Benchmark for Rb2SeCl6 (Fm-3m)

Density
- lab: 3.07 g/cm³ (cubic I1_1)
- calculated, DFT-HSE06: 2.881 g/cm³
- calculated, r2SCAN+rVV10: 3.15 g/cm³
- calculated, DFT-r2SCAN: 3 g/cm³
- calculated, DFT-PBE: 2.79 g/cm³

Volume
- lab: 27.59 Å³/atom (diffraction)
- calculated, DFT-PBEsol: 27.51 Å³/atom
- calculated, HSEsol: 27.44 Å³/atom
- calculated, AFQMC on the volume (with the RPA's size correction and r2SCAN+rVV10's curve): 26.59 Å³/atom
- calculated, vdW-DF-cx: 27.68 Å³/atom
- calculated, r2SCAN+rVV10: 27.13 Å³/atom
- calculated, DFT-r2SCAN: 28.32 Å³/atom
- calculated, DFT (LDA): 24.36 Å³/atom
- calculated, SCAN: 27.29 Å³/atom
- calculated, PET-MAD-S 1.6 (machine-learned potential): 28.44 Å³/atom
- calculated, PET-OMAD-S (machine-learned potential): 27.5 Å³/atom
- calculated, DFT-PBE: 30.63 Å³/atom
- calculated, DFT-HSE06: 29.49 Å³/atom
- calculated, TM: 26.82 Å³/atom
- calculated, vdW-DF-C09: 26.65 Å³/atom

Lattice constant a
- lab: 10 Å (K2PtCl6 type (J1_1))
- lab: 9.98 Å (K2PtCl6 type)
- calculated, DFT-HSE06: 10.2 Å
- calculated, DFT-r2SCAN: 10.08 Å